DFT results

cubic ZrRuNiMg in F-43m by DFT-LDA -> atomic volume 14.9 Å3/atom
Zr2O in P-3m1 by DFT-LDA -> atomic volume 15.4 Å3/atom
orthorhombic ordered In0.5Al0.5P0.5Sb0.5 in Pmm2, biaxially strained by -3% in the (001) plane by r2SCAN0 -> calculated band-gap energy 1.63 eV
rhombohedral GaSb in R-3m by PET-OMat-S (machine-learned potential) -> mean κ_lat (T = 300 K) 13.50 W m-1 K-1, lattice contribution to the thermal conductivity normal to the c axis at 300 K 13.88 W m-1 K-1, c-axis phonon thermal conductivity κph at T = 300 K 12.75 W m-1 K-1, mean phonon thermal conductivity κph at 300 K, excluding phonon-isotope scattering 13.65 W m-1 K-1; vs experiment: GaSb (F-43m): thermal conductivity 40 W/(m K) (300 K); GaSb (zincblende, F-43m): thermal conductivity 35 W/(m K) (300 K), thermal conductivity 0.33 W/(cm K), or 33 W/(m K)
orthorhombic MgZr3Pt2PdAl2 in Amm2 by HSEsol -> atomic volume 17.6 Å3/atom
monoclinic ScCuSe2 in C2/m by MS1 (remark: doubtful: it includes the strain energy of another functional's geometry) -> formation enthalpy -1.16 eV atom⁻¹
orthorhombic Ba2AlNbO6 in Pmmm, cell parameters taken from Pb2AlNbO6 by HSE06 hybrid DFT -> mean nearest-neighbour distance 2.096 Å, average of the 11 shortest interatomic distances from the Ba site 2.779 Å
monoclinic Ti7MnGe4 in C2/m, biaxially strained by +0.8% in the (001) plane by r2SCAN meta-GGA -> density of states within about 0.4 eV of the Fermi energy 0.701 states/eV per atom, energy relative to the unstrained structure 2.192 meV/atom, mean in-plane stress σ∥ (positive = tensile) 2.719 GPa
orthorhombic CuGeO3 in Pmma, +0.5% biaxial strain in the (001) plane by rVV10 (remark: not the ground state) -> atomic volume 12.4 Å3/atom; vs experiment: unstrained CuGeO3 (Pmma): volume 11.95 Å³/atom (diffraction)
orthorhombic GeSi2 in Imma, -1% [010] uniaxial strain by GFN1-xTB (tight binding) -> calculated minimum vertical band gap 0.642 eV
stannite Ag2ZnSiSe4 in I-42m by PET-OMat-S (machine-learned potential) -> formation enthalpy -0.36 eV atom⁻¹
trigonal NbMoSeTe3 in P3m1, (0001) plane strained biaxially by +3%, remaining dimensions unchanged by rVV10 (remark: doubtful: two programs disagree under rVV10) -> density of states within about 0.2 eV of the Fermi energy 0.450 states/eV per atom
rhombohedral ordered In0.25Ga0.75P0.75Sb0.25 in R3m by HSE06 hybrid DFT -> formation enthalpy -0.34 eV atom⁻¹
orthorhombic ordered Al0.25In0.25Ga0.5As0.75Sb0.25 in Amm2, biaxially strained by +1.5% in the (001) plane by PET-MAD-S 1.6 (machine-learned potential) -> atomic volume 26.1 Å3/atom
rhombohedral CsKLiSb in R3m by r2SCAN meta-GGA -> calculated band-gap energy 0.60 eV
monoclinic wolframite-type CuWO4, biaxially strained by +1% in the (010) plane by HSE06 hybrid DFT (remark: not the ground state) -> D_calc 7.748 g/cm3; vs experiment: unstrained CuWO4 (P-1): density 7.5 g/cm³ (298 K)
InAl2P2Bi in Cm by DFT (PBEsol) -> Hill shear modulus 32.26 GPa, E_Hill 82.74 GPa, Voigt-Reuss-Hill Poisson ratio ν_VRH 0.282, longitudinal wave velocity of the polycrystalline aggregate 4.700 km s⁻¹, polycrystalline transverse sound velocity 2.588 km s⁻¹
trigonal Ti5VAl2C4 in P3m1 by SevenNet-l3i5 (machine-learned potential) -> elastic stiffness constant C44 70.14 GPa, Voigt-Reuss-Hill Poisson ratio ν_VRH 0.266, longitudinal wave velocity of the polycrystalline aggregate 7.721 km s⁻¹, polycrystalline transverse sound velocity 4.359 km s⁻¹, θD^el 622.1 K
hexagonal AlCu in P6/mmm by SevenNet-0 (machine-learned potential) -> atomic volume 15.4 Å3/atom; vs experiment: AlCu (C2/m): volume 14.03 Å³/atom (diffraction)
tetragonal Ga2SiSe in I-42d by TM (remark: doubtful: the cell isn't fully relaxed) -> calculated minimum vertical band gap 1.355 eV
monoclinic Ag2ZnIn2Se4S in Cm by HSE12s+SOC -> electron effective mass 0.12 m₀
rhombohedral CaZnAsCl in R-3m by r2SCAN+D3(BJ) -> direction-averaged hole mass mh (harmonic mean) 0.335 m₀
monoclinic LiO8 in Cm, at 1.5 gigapascals by rev-vdW-DF2 -> atomic volume 10.2 Å3/atom
monoclinic KZrSbO5 in C2/c by HSE06 hybrid DFT -> calculated band-gap energy 3.65 eV